First-principles data

compound & space group & system & measured & theory & remark & result \\
\hline
GeC & P63/mmc & - & - & GFN1-xTB (tight binding) & doubtful: it relaxed to a cell whose proportions differ from the given one's by over 8% & atomic volume 21 A^3/atom \\
rhodium triantimonide & Im-3, no. 204 & - & volume 24.59 Å³/atom (diffraction) & DFT (PBE) & - & atomic volume 26 A^3/atom \\
Zn2HfSnO6 & R3 & - & - & DFT (r2SCAN) & doubtful: it includes the strain energy of another functional's geometry & formation enthalpy -2.3 eV atom⁻¹ \\
BaSrFeBiO6 & F-43m & - & - & revTPSS & not the ground state & calculated bandgap energy 0.0 eV \\
Co$_3$Ni$_2$Si$_{10}$ & Immm, no. 71 & - & - & DFT (PBE) & - & atomic volume 13 A^3/atom \\
bromide of Millon's base & R3m, no. 160 & at 8 GPa & - & PET-OMat-S+D3(BJ) (machine-learned potential) & - & atomic volume 21 A^3/atom \\
Mg$_4$H$_2$O$_5$ & P-3m1, no. 164 & +1% uniaxial strain along [1-100] & - & PBE+D3(BJ) & - & a 3.049 angstrom; cell length c 11.91 angstrom; calculated density 3.123 g/cm3; mean nearest-neighbour (NN) spacing 1.694 angstrom; minimum first-shell coordination distance d$_{min}$ of Mg 2.049 angstrom; longest Mg bond length in the first coordination shell 2.150 angstrom \\
Li$_4$Au$_2$PbSn & R3m, no. 160 & - & - & MACE-MPA-0 (machine-learned potential) & - & formation enthalpy -0.5 eV atom⁻¹ \\
NbW$_3$S$_8$ & P-6m2, no. 187 & - & - & GFN1-xTB (tight binding) & - & density of states N(E) averaged over approximately E$_F$ ± 0.4 eV 0.260 states/eV per atom; VRH shear modulus G 27.71 GPa; aggregate Young's modulus Y (VRH) 72.09 GPa; elastic constant C$_{11}$ 179.8 GPa; elastic constant C$_{12}$ 40.85 GPa; elastic constant C$_{13}$ 14.71 GPa \\
PbSnO$_2$Se & P4/mmm, no. 123 & - & - & DFT (PBE) & without LO-TO splitting & ω$_{max}$(Γ) 509 cm⁻¹ \\
CaF2-type nickel disilicide & - & -1.5% biaxial strain in the (001) plane & - & PET-MAD-S 1.6 (machine-learned potential) & - & min. optical phonon freq. at Γ (imag. as negative) 312.2 cm⁻¹ \\
titanium(IV) oxide & Pnma, no. 62 & +2% biaxial strain in the (010) plane & - & DFT (PBE) & - & E(ε) − E(0) 7.810 meV atom⁻¹; half-trace of the in-plane stress tensor (compression negative) 3.804 GPa \\